Compound & Symmetry & Case & Theory & Remark & Result & observed \\
\hline
B₂AlSb₃ & C222₁ & - & PET-OMAD-S+D3(BJ) (machine-learned potential) & - & arithmetic mean of the Voigt and Reuss shear moduli 48.56 GPa; VRH-averaged elastic modulus E 121.8 GPa; Poisson's ratio (Hill) 0.254; HV (empirical estimate) 7.332 GPa; aggregate compressional wave velocity VP 5.148 km/s; isotropic aggregate VS 2.955 km/s & - \\
Ti₂Ta₃NbN₆ & P6̄m2 & - & SevenNet-l3i5 (machine-learned potential) & - & arithmetic mean of the Voigt and Reuss shear moduli 124.4 GPa; VRH-averaged elastic modulus E 325.9 GPa; second-order elastic constant C11 522.6 GPa; second-order elastic constant C12 240.9 GPa; second-order elastic constant C13 162.6 GPa; second-order elastic constant C33 421.2 GPa & - \\
Te-I & - & - & DFT (PBEsol) & doubtful & arithmetic mean of the Voigt and Reuss shear moduli 24.64 GPa; VRH-averaged elastic modulus E 60.87 GPa; second-order elastic constant C11 57.26 GPa; second-order elastic constant C12 13.75 GPa; second-order elastic constant C13 34.85 GPa; second-order elastic constant C33 88.93 GPa & shear modulus = 15.5 GPa (trigonal, polycrystal, 293 K), Young's modulus = 41 GPa, C11 = 33 GPa, C12 = 8.6 GPa (trigonal, adiabatic), C13 = 26 GPa, C33 = 72.2 GPa (single crystal, 295 K, sound velocity) \\
ZrSnSi₂O₈ & Pm & - & MACE-MPA-0 (machine-learned potential) & - & arithmetic mean of the Voigt and Reuss shear moduli 112.1 GPa; VRH-averaged elastic modulus E 286.4 GPa; Poisson's ratio (Hill) 0.278; aggregate compressional wave velocity VP 8.333 km/s; isotropic aggregate VS 4.622 km/s; ΘD (elastic) 702.3 K & - \\
Nb₄CN₃ & P3̄m1 & - & SevenNet-0 (machine-learned potential) & - & arithmetic mean of the Voigt and Reuss shear moduli 93.76 GPa; VRH-averaged elastic modulus E 253.5 GPa; second-order elastic constant C11 380.9 GPa; second-order elastic constant C12 203.2 GPa; second-order elastic constant C13 235.6 GPa; second-order elastic constant C33 480.4 GPa & - \\
FeVO₄ & Cmmm & - & MACE-MPA-0 (machine-learned potential) & - & arithmetic mean of the Voigt and Reuss shear moduli 77.66 GPa; VRH-averaged elastic modulus E 201.4 GPa & - \\
GaBNSb & P6̄m2 & at the lattice parameters of AlBNSb & PBE+D3(BJ) & - & arithmetic mean of the Voigt and Reuss shear moduli 38.69 GPa; VRH-averaged elastic modulus E 100.5 GPa; second-order elastic constant C11 333.2 GPa; second-order elastic constant C12 162.0 GPa; second-order elastic constant C13 20.27 GPa; second-order elastic constant C33 45.20 GPa & - \\
Pb₃HfTi₂O₉ & Pmm2 & - & SevenNet-l3i5 (machine-learned potential) & - & arithmetic mean of the Voigt and Reuss shear moduli 28.53 GPa; VRH-averaged elastic modulus E 74.71 GPa; Poisson's ratio (Hill) 0.309; aggregate compressional wave velocity VP 3.536 km/s; isotropic aggregate VS 1.858 km/s; ΘD (elastic) 257.1 K & - \\